First-principles data

rhombohedral ZnMnF₆ [R3̄] by HSE06 → computed minimum vertical gap between the valence and conduction bands 4.86 eV, calculated density 3.89 g cm⁻³, formation energy ΔE_cp relative to the most competing phases -80 meV/atom
monoclinic Sc₆SeS₅ [C2/m] by r2SCAN → net magnetization 0.00 Bohr magnetons per atom
hexagonal Mn₁₀Pb₃Sn₃ (101̄2) surface [P6̄2m] by r2SCAN → WF 4.13 eV
orthorhombic Ag₆ZnSn [Pmm2] by r2SCAN → average volume per atom 17.6 Å³/atom
orthorhombic CuAsTe (100) surface [Pnma] by r2SCAN → adsorption energy E_ads of H at the r2SCAN level 0.77 eV, adsorption energy E_ads of S at the r2SCAN level 0.32 eV, r²SCAN adsorption energy difference ΔE_H* − ΔE_S* 0.45 eV
monoclinic SrTiSi₂O₇ [P2₁/c] by r2SCAN+rVV10 → average volume per atom 12.2 Å³/atom
ScReAl [Imma], (013) surface by r2SCAN → surface energy σ 2.05 J m⁻²
sulvanite-type copper tantalum telluride by r2SCAN+rVV10 → shear modulus G 25 GPa, Young's modulus E 61 GPa
MnNi4Al3 [R-3m], (01-18) surface by r2SCAN → WF 4.77 eV
Ag18Bi5PdSe18 [P1] by r2SCAN+rVV10 → shear modulus G 11 GPa, Young's modulus E 30 GPa
monoclinic K₂CeO₃ [C2/m] by r2SCAN → calculated density 4.21 g cm⁻³, formation energy ΔE_cp relative to the most competing phases -122 meV/atom, cohesion energy 5.01 eV atom⁻¹
trigonal Pb₃SnO₈ [P3₂21] by HSE06 → computed E_gap 1.77 eV
T2-MgAl₂C₂ [P3̄m1] by HSEsol → computed minimum vertical gap between the valence and conduction bands 3.82 eV, calculated density 3.03 g cm⁻³, formation energy ΔE_cp relative to the most competing phases -21 meV/atom
IrCuZn [C2/m] by r2SCAN → shear modulus G 70 GPa, Young's modulus E 189 GPa
monoclinic Sr₇Au₅ (101) surface [C2/m] by r2SCAN → WF 2.72 eV
trigonal FeCo₅ (011̄2) surface [P3̄m1] by RPBE → non-dissociative N₂ adsorption energy with the RPBE functional -0.15 eV
tetragonal SrAcCrO₄ [I4mm] by r2SCAN → net magnetization 0.00 Bohr magnetons per atom
H5BNCl [Cmc21] by r2SCAN+rVV10 → average volume per atom 9.7 Å³/atom; vs observed: volume = 10.29 Å³/atom (150 K, diffraction)
diaspore (aluminium oxide hydroxide) by r2SCAN → calculated density 3.38 g cm⁻³, formation energy ΔE_cp relative to the most competing phases -21 meV/atom, cohesion energy 5.40 eV atom⁻¹; vs observed: density = 3.38 g/cm³ (diaspore, 298 K)
Pt2ZnAl [Fm-3m] by r2SCAN → calculated density 14.05 g cm⁻³, formation energy ΔE_cp relative to the most competing phases 69 meV/atom, cohesion energy 4.91 eV atom⁻¹, total density of states (TDOS) at E_F 0.38 per eV per atom
monoclinic Cu₂CdGeS₄ (copper cadmium germanium sulfide) [Pc], (010) surface plane by HSE06, as a correction to r2SCAN+rVV10 → HSE06 ionisation potential (IP) for the lowest-energy facet 5.67 eV, EA (HSE06) 3.97 eV
rhombohedral BiGaTe₂ [R3m] by r2SCAN → net magnetization 0.00 Bohr magnetons per atom
monoclinic CsBC₂F₈ (001) surface [P2₁/m] by r2SCAN → surface energy σ 0.08 J m⁻²
monoclinic ScTi₂O₅ [C2/c] by r2SCAN (remark: the magnetic order is undecided) → net magnetization 0.12 Bohr magnetons per atom
CdZnTe2 [I-42d] by evGW0 from r2SCAN → minimum direct band gap (evGW0) 2.17 eV
tetragonal LiLaCuGe₂ (103) surface [I4̄m2] by r2SCAN → non-dissociative NH₃ adsorption energy with the r2SCAN functional -0.76 eV
α-elemental gadolinium by r2SCAN → heat of formation 0.00 eV atom⁻¹
Sc3SbTe2 [R-3m] by r2SCAN+rVV10 → shear modulus G 41 GPa, Young's modulus E 103 GPa
orthorhombic Ca₂Ga₂O₅ [Ima2] by r2SCAN+rVV10 → incompressibility 149 GPa
monoclinic NbTe₅ [P2₁/m] by r2SCAN+D4 (remark: the magnetic order is undecided) → largest site-resolved magnetic moment 0.36 μB, spontaneous magnetization 0.01 T, abs((N_↑ − N_↓)/(N_↑ + N_↓)) at E_F 1 %, energy change from FM to the most stable non-FM ordering -4 meV per magnetic atom
tetragonal AgCuCdSnSe₄ (110) surface [I4̄] by r2SCAN → surface energy σ 0.42 J m⁻²
SrZrN2 [R-3m] by r2SCAN → average volume per atom 14.6 Å³/atom